DFT results

PBE run on Pd2GeSi [P21/m], (001) surface, 6.3 Å film finished: mean nearest-neighbour distance = 2.454 Å, slab thickness between the outermost nuclei = 5.228 Å, minimum interatomic distance = 2.417 Å
WC run on ordered GaAs0.2Sb0.8 [Imm2] finished: calculated band-gap energy = 0.0 eV [measured: GaAs0.2Sb0.8 (alloy, F-43m): band gap = 0.68 eV (polycrystal, 300 K, optical)]
revPBE run on HfZrTi6N8 [Amm2] finished: E_f = -1.8 eV atom⁻¹
HSE06@PBE run on ordered BiSbSe1.5Te1.5 [Cm], sheet, 2 monolayers finished: calculated band-gap energy = 0.6 eV
MACE-MPA-0 (machine-learned potential) run on rock-salt BaS [Fm-3m], neutral Ba vacancy, 32-atom cell, S-rich finished: E_f = 0.7 eV
PBE run on Sr3CrN3 [P63/m], (0001) surface, 7.9 Å film (remark: doubtful) finished: surface energy σ = 0.6 J/m²
PBE run on manganese telluride MnTe2 [Fd-3m] finished: volume per atom = 27 Å3/atom [measured: MnTe2 (Pa-3): volume = 27.89 Å³/atom (diffraction)]
optB88-vdW run on As1 Cd2 P1 Se6 [R3] finished: electron effective mass = 0.17 m_0
LDA run on rutile TiO2 [P42/mnm], neutral H interstitial, 24-atom cell, O-rich finished: E_f = 0.0 eV
optB88-vdW run on LaSbTe [P4/nmm], (001) surface, 9.4 Å film (remark: doubtful) finished: work function φ = 5.4 eV
PBEsol run on CuSn4 intermetallic [Ccce] finished: lattice parameter a = 6.286 Å, b = 11.81 Å, cell parameter along the c axis = 6.276 Å, volumetric mass density = 7.677 g/cm³, mean nearest-neighbour distance = 2.753 Å, minimum interatomic distance = 2.753 Å
PBEsol run on ordered In0.6Ga0.4P0.2As0.8 [Cm], point defect Hg_{In} (next to 1 As and 3 P), 1/9 substitution finished: lattice parameter a = 7.196 Å, b = 4.156 Å, cell parameter along the c axis = 17.14 Å, average distance from the impurity site to the 4 nearest atoms = 2.552 Å, change in cell volume per atom = -0.562 %
PBE run on C1 Hf1 N3 Ti3 [R3m] finished: near-Fermi-level density of states (DOS, window half-width ≈ 0.2 eV) = 0.361 states/eV per atom
PBE run on Cu [Fm-3m], (110) surface, 3.9 Å film finished: mean nearest-neighbour distance = 2.480 Å, slab thickness between the outermost nuclei = 2.448 Å, minimum interatomic distance = 2.448 Å
PBE run on Pb3 Se2 Sn1 Te2 [C2/m], (100)-oriented surface, 7.2 Å thick film finished: ionization potential (IP) = 4.0 eV
PBE run on titanium molybdenum nitride TiMoN2 [P6_3/mmc], (11-20)-oriented surface, 4.3 Å thick film finished: mean nearest-neighbour distance = 2.012 Å, slab thickness between the outermost nuclei = 2.781 Å, minimum interatomic distance = 1.930 Å